tetragonal ordered ZnSe₀.₈S₀.₂ (#82)
functional: r2SCAN
calculated lowest direct bandgap: 2.01 eV
experiment: ZnSe0.8S0.2 (P63mc): band gap 2.84 eV (nanostructure, UV-vis absorption edge)

cubic perovskite SrFeO₃ (#221), j: 1.15, double counting: following, bands: r2scan, kelvin: 600
functional: r2SCAN+DMFT at 600 K with J = 1.15 eV
relative change in ρ at one-tenth of the assumed scattering rate: 4 %
DMFT-calculated S²/ρ in the PM phase at 600 K: 0.0 μW/(cm K²)
electronic contribution to the thermal conductivity of the paramagnetic phase at 600 K (DMFT): 2.7 W m-1 K-1